crystal & space group & system & functional & remark & result & expt. \\
\hline
Cs$_{4}$Li$_{2}$WNiAs$_{4}$ & I222, No. 23 & - & r²SCAN+rVV10 & - & D$_{calc}$ 5.51 g/cm3; signed distance to the hull of all other phases (positive above) 54 meV atom⁻¹; atomisation energy per atom 3.20 eV per atom & - \\
Sc$_{2}$Ni$_{2}$GeTe(101) surface & I-42d, No. 122 & spin-paired calculation & r2SCAN meta-GGA & - & ionization potential 3.66 eV & - \\
SrGa2As2 & P63/mmc & - & r2SCAN meta-GGA & - & total magnetic moment per atom 0.00 μ_B/atom & - \\
Zr$_{2}$CTe & R-3m, No. 166 & - & DFT (PBEsol) & - & V/N 17.9 Å3/atom & - \\
Mg$_{2}$In$_{4}$Se$_{3}$S$_{5}$ & P3m1, No. 156 & - & HSE06 hybrid DFT & - & theoretical band-gap energy 1.12 eV & - \\
SrGaC$_{3}$ (strontium gallium carbide) & P6/mmm, No. 191 & - & r2SCAN meta-GGA & - & bulk modulus B$_{0}$ 109 GPa & - \\
AgCl2 & I41/amd & - & r²SCAN, from the optical spectrum & - & plasma frequency of the Drude term 3.44 eV & - \\
Th$_{2}$As$_{3}$S(001) surface & Pmma, No. 51 & - & r²SCAN+rVV10 & - & specific surface energy 0.80 J m⁻² & - \\
LaIrO$_{3}$ (lanthanum iridium oxide) & Pnma, No. 62 & (100) face & r2SCAN meta-GGA & - & specific surface energy 1.49 J m⁻² & - \\
La2HfTiO4N2 & Pc & - & TASK & - & theoretical band-gap energy 3.00 eV & - \\
ZnSi$_{6}$P$_{2}$ & I4$_{1}$/amd, No. 141 & - & r2SCAN meta-GGA & - & theoretical minimum direct energy gap 0.28 eV & - \\
LiMgBr$_{3}$ (lithium magnesium bromide) & R-3, No. 148 & - & r²SCAN+rVV10 & - & total magnetic moment per atom 0.00 μ_B/atom & - \\
Li$_{6}$PdH$_{8}$ (lithium palladium hydride) & Fm-3m, No. 225 & - & r2SCAN meta-GGA & - & maximum local magnetic moment 0.37 μ_B; magnetic polarization J 0.00 T; absolute value of the spin polarization at E$_{F}$ 0.00 %; E(lowest non-FM order) − E(FM) -19 meV per magnetic atom & - \\
MgCd$_{3}$Te$_{8}$ (magnesium cadmium telluride) & R-3, No. 148 & temperature: 300 & r²SCAN+rVV10 & - & maximum directional lattice thermal conductivity at 300 K from the Boltzmann transport equation with r2SCAN 0.91 W m-1 K-1; average LTC at 300 K excluding isotope scattering, from r2SCAN Boltzmann transport calculations 0.89 W m-1 K-1; four-phonon contribution to the total scattering rate of heat-carrying phonons at 300 K (BTE, r2SCAN) 10.0 %; r2SCAN BTE mean free path Λ$_{50}$ at 50% thermal conductivity accumulation at 300 K 24.7 nm; lattice contribution to the thermal conductivity along a at 300 K (Boltzmann transport, r2SCAN functional) 0.91 W m-1 K-1; b-axis lattice thermal conductivity at 300 K from the Boltzmann transport equation with r2SCAN 0.91 W m-1 K-1 & - \\
Na4CrSbO6 & C2 & - & r²SCAN+U & - & enthalpy of formation -2.03 eV per atom & - \\
Mg2Rh3Sb & R-3m & - & DFT (PBEsol) & - & total magnetic moment per atom 0.00 μ_B/atom & - \\
zinc antimonate & P4$_{2}$/mnm, No. 136 & temperature: 300 & Boltzmann equation in the hybrid HSE06 & - & directionally averaged HSE06 κ$_{L}$ at 300 K 19.8 W m-1 K-1; smallest principal value of the HSE06 BTE lattice thermal conductivity tensor at 300 K 19.74 W m-1 K-1; highest-to-lowest directional ratio of lattice thermal conductivity κ$_{l}$ at 300 K obtained by solving the BTE with HSE06 1.02; average fractional linewidth Γ/ω at T = 300 K from the HSE06 phonon BTE 1.04 %; κ$_{C}$/(κ$_{P}$ + κ$_{C}$) at 300 K (phonon BTE, HSE06) 1.78 % & - \\
Fr$_{2}$GeO$_{3}$ & Cmce, No. 64 & temperature: 300 & r2SCAN meta-GGA & - & maximum directional lattice thermal conductivity at 300 K from the Boltzmann transport equation with r2SCAN 1.17 W m-1 K-1; average LTC at 300 K excluding isotope scattering, from r2SCAN Boltzmann transport calculations 0.70 W m-1 K-1; four-phonon contribution to the total scattering rate of heat-carrying phonons at 300 K (BTE, r2SCAN) 14.6 %; r2SCAN BTE mean free path Λ$_{50}$ at 50% thermal conductivity accumulation at 300 K 2.6 nm; lattice contribution to the thermal conductivity along a at 300 K (Boltzmann transport, r2SCAN functional) 1.17 W m-1 K-1; b-axis lattice thermal conductivity at 300 K from the Boltzmann transport equation with r2SCAN 0.49 W m-1 K-1 & - \\
Ta$_{2}$O$_{3}$Cl$_{3}$ & Amm2, No. 38 & - & HSE06 hybrid DFT & - & total magnetic moment per atom 0.00 μ_B/atom & - \\
Ti6NbCN6 & R3m & - & r2SCAN meta-GGA & - & D$_{calc}$ 5.79 g/cm3; signed distance to the hull of all other phases (positive above) 25 meV atom⁻¹; atomisation energy per atom 6.79 eV per atom; total density of states (TDOS) at E$_{F}$ 0.43 per eV per atom & - \\
PtSnS$_{4}$ (platinum tin sulfide) & R-3m, No. 166 & temperature: 300 & r²SCAN+rVV10 & - & maximum directional lattice thermal conductivity at 300 K from the Boltzmann transport equation with r2SCAN 54.43 W m-1 K-1; average LTC at 300 K excluding isotope scattering, from r2SCAN Boltzmann transport calculations 37.68 W m-1 K-1; four-phonon contribution to the total scattering rate of heat-carrying phonons at 300 K (BTE, r2SCAN) 5.0 %; r2SCAN BTE mean free path Λ$_{50}$ at 50% thermal conductivity accumulation at 300 K 139.3 nm; lattice contribution to the thermal conductivity along a at 300 K (Boltzmann transport, r2SCAN functional) 54.43 W m-1 K-1; b-axis lattice thermal conductivity at 300 K from the Boltzmann transport equation with r2SCAN 54.43 W m-1 K-1 & - \\
(SF3)(BF4) & Pnma & - & r²SCAN+rVV10 & - & theoretical band-gap energy 6.07 eV & - \\
cubic magnesium stannide & - & - & r²SCAN+rVV10 & - & D$_{calc}$ 3.63 g/cm3; signed distance to the hull of all other phases (positive above) -56 meV atom⁻¹; atomisation energy per atom 2.63 eV per atom & density 3.6 g/cm³ (300 K) \\
Ta$_{2}$WFe intermetallic & Fm-3m, No. 225 & - & r2SCAN meta-GGA & the magnetic order is undecided & maximum local magnetic moment 1.66 μ_B; magnetic polarization J 0.00 T; absolute value of the spin polarization at E$_{F}$ 0.00 %; E(lowest non-FM order) − E(FM) -3 meV per magnetic atom & - \\
KInO$_{2}$ (potassium indium oxide) & R-3m, No. 166 & - & HSE06 hybrid DFT & - & theoretical band-gap energy 3.73 eV & - \\
Ti5O9 & P-1 & - & r²SCAN+U & - & theoretical band-gap energy 0.70 eV & - \\
Ge$_{2}$TeSe & R3m, No. 160 & temperature: 300 & Boltzmann equation in r²SCAN+rVV10 & - & average κ$_{L}$ at 300 K (BTE, r2SCAN) 2.38 W m-1 K-1; lowest principal lattice thermal conductivity at 300 K from the phonon Boltzmann equation with r2SCAN force constants 1.37 W m-1 K-1; ratio of maximum to minimum directional lattice thermal conductivity at 300 K from the Boltzmann transport equation with the r2SCAN functional 2.10; average frequency-normalised phonon linewidth at 300 K (Boltzmann transport, r2SCAN) 2.56 %; wave-like tunneling fraction of the lattice thermal conductivity at 300 K from the Boltzmann transport equation with r2SCAN 6.80 % & Ge2TeSe (alloy, R3m): thermal conductivity 1 W/(m K) (300 K, less the electrons' part) \\
TlLaO$_{3}$ (thallium lanthanum oxide) & Pnma, No. 62 & - & r2SCAN meta-GGA & - & enthalpy of formation -2.23 eV per atom & - \\
MgCd$_{2}$PI$_{3}$(10-2) surface & Pm, No. 6 & - & r²SCAN+rVV10 & - & specific surface energy 0.31 J m⁻² & - \\
Be2TeSe & I-42d & - & r2SCAN meta-GGA & - & shear modulus μ 49 GPa; E-modulus 119 GPa & - \\
SrLa$_{3}$Te$_{4}$ (strontium lanthanum telluride) & Pm-3m, No. 221 & - & DFT (PBEsol) & - & V/N 33.1 Å3/atom & - \\
Lu$_{2}$CdS$_{4}$ (lutetium cadmium sulfide) & Fd-3m, No. 227 & - & r²SCAN+rVV10 & - & bulk modulus B$_{0}$ 74 GPa & - \\